Formula, Space group, Case, measured, Method, Remark, Result
Ga5BAs6, P3m1, -1.5% biaxial strain in the (10-10) plane, -, PBEsol, -, lattice constant c 19.01 Å; density 5.315 g/cm³; mean distance to the nearest neighbour 2.345 Å; shortest distance from B to its first shell of neighbours 2.051 Å; longest distance from B to its first shell of neighbours 2.051 Å; strain normal to the (10-10) plane 1.087 %
hexagonal B2NP, P-6m2, -, -, rev-vdW-DF2, -, formation energy 0.1 eV per atom
hexagonal CuScO2 (copper scandium oxide), P6_3/mmc, in the CuInO2 lattice, unstrained CuScO2 (phase not stated): optical gap 3.3 eV, HSEsol, -, calculated band gap 3.8 eV
rock-salt lead selenide, Fm-3m, -, "smallest direct gap 0.29 eV (rocksalt, 300 K, direct)", PBEsol, -, calculated smallest direct gap 0.169 eV
hexagonal CrTaC2, P-6m2, 20 GPa, -, CHGNet 0.3.0 (machine-learned potential), -, volume 11 Å³ per atom
hexagonal NbTaHf2N4, P-6m2, ordered P-6m2 structure with 20% unlike-atom pairs, -, PET-MAD-S 1.6 (machine-learned potential), -, formation energy -1.6 eV per atom
hexagonal ReWS4, P-6m2, -, -, r2SCAN+rVV10, -, density of states within about 0.2 eV of the Fermi level 0.572 states/eV per atom
monoclinic BiSbSeTe2, C2/m, ordered C2/m structure with 67% unlike-atom pairs, -, PBEsol+D3(BJ), -, energy relative to the C2/m order with 56% unlike pairs 1.144 meV/atom
tetragonal Zr4HfSe10, I4/m, -, -, PBEsol, -, formation energy -1.0 eV per atom
rock-salt GeS, Fm-3m, -, GeS (amorphous): density 3.31 g/cm³ (freshly precipitated powder), PBE, -, density 4.338 g/cm³; mean distance to the nearest neighbour 2.716 Å; lattice constant a 5.432 Å; mean distance from the S site to its 6 nearest neighbours 2.716 Å
HfCu3, P63/mmc, -, -, r2SCAN, -, formation energy 0.0 eV per atom
hexagonal LiNa5Se6, P-62m, 6 GPa, -, SCAN, -, calculated band gap 0.0 eV
rhombohedral Cu2RbKO3, R-3m, in the KRbSn2O3 lattice, -, r2SCAN, -, density of states within about 0.2 eV of the Fermi level 0.495 states/eV per atom
orthorhombic Ga2B2N3P, Pmm2, 2 GPa, -, rev-vdW-DF2, -, lattice constant a 3.018 Å; lattice constant b 6.176 Å; lattice constant c 5.367 Å; density 3.885 g/cm³; mean distance to the nearest neighbour 1.607 Å
InGaAs2, R-3m, "+1.6% biaxial strain in the (0001) plane, other dimensions held", -, PBE+D4, -, "density of states within about 0.2 eV of the Fermi level 0.560 states/eV per atom; mean Fermi velocity 7.654 10⁵ m/s; energy relative to the unstrained cell 5.224 meV/atom; mean in-plane stress, positive in tension 2.345 GPa"
InAl5P6, Pmm2, -, -, GFN1-xTB (tight binding), -, shear modulus (Hill average) 31.89 GPa; Young's modulus (Hill average) 83.02 GPa; Poisson's ratio (Hill average) 0.301; Vickers hardness (empirical estimate) 4.816 GPa; longitudinal speed of sound in a polycrystal 6.447 km/s; transverse speed of sound in a polycrystal 3.437 km/s
1T-platinum diselenide, P-3m1, 0.5 GPa, PtSe2 (P-3m1) at ambient pressure: volume 20.18 Å³/atom (diffraction), PBE+D3(BJ), -, volume 20 Å³ per atom
KLiTa2O6, R3, -, -, mBJ, -, mean electron effective mass 0.80 electron masses
orthorhombic AuLa, Cmcm, -, -, WC, -, volume 26 Å³ per atom
hexagonal close-packed tantalum, -, -, -, EAM (force field), doubtful: it relaxed to a cell whose proportions differ from the given one's by over 8%, energy relative to the P42/mnm structure 61.21 meV/atom
trigonal GeSc4Te7, P-3m1, -, -, LDA, -, hole mass (harmonic mean over directions) 0.438 m_e; shear modulus (Hill average) 22.55 GPa; Young's modulus (Hill average) 56.04 GPa; elastic constant C11 83.43 GPa; elastic constant C12 21.10 GPa; elastic constant C13 17.65 GPa
trigonal AlInN2, P3m1, -, -, SevenNet-0 (machine-learned potential), -, volume 13 Å³ per atom
monoclinic Cd5PbS3Se3, Cm, +2.25% shear deformation between [100] and [010], -, HSE06@PBE, -, calculated smallest direct gap 2.070 eV
trigonal Al3Ga3As2PSb3, P31c, -, -, SCAN, doubtful: it includes the strain energy of another functional's geometry, formation energy -0.3 eV per atom
PdSe, P42/m, -, -, PBEsol, -, density of states within about 0.4 eV of the Fermi level 0.219 states/eV per atom
monoclinic GeSiO4, P2_1, +0.75% isotropic strain within the (001) plane, -, PET-OMat-S+D3(BJ) (machine-learned potential), -, "energy relative to the unstrained cell 0.277 meV/atom; mean in-plane stress, positive in tension 0.429 GPa"
MgZn2O3, P3m1, -3% biaxial strain in the (10-10) plane, -, MACE-MPA-0+D3(BJ) (machine-learned potential), -, "energy relative to the unstrained cell 11.42 meV/atom; mean in-plane stress, positive in tension -4.939 GPa"
monoclinic Ti3NbSi3Ge, Pm, -, -, PBEsol, -, volume 15 Å³ per atom
pyrochlore cadmium pyroantimonate, -, -2% isotropic strain within the (001) plane, -, PET-OMat-S+D3(BJ) (machine-learned potential), -, volume 12 Å³ per atom
In2AlGaSb3As, Amm2, -, -, PBEsol, -, elastic Debye temperature 233.2 K
Cs4Au6S5, P31m, -, volume 32.04 Å³/atom (diffraction), PET-MAD-S 1.6+D3(BJ) (machine-learned potential), -, volume 32 Å³ per atom
cubic PdSb2 (palladium diantimonide), Pa-3, -, -, LDA, -, density of states within about 0.4 eV of the Fermi level 0.325 states/eV per atom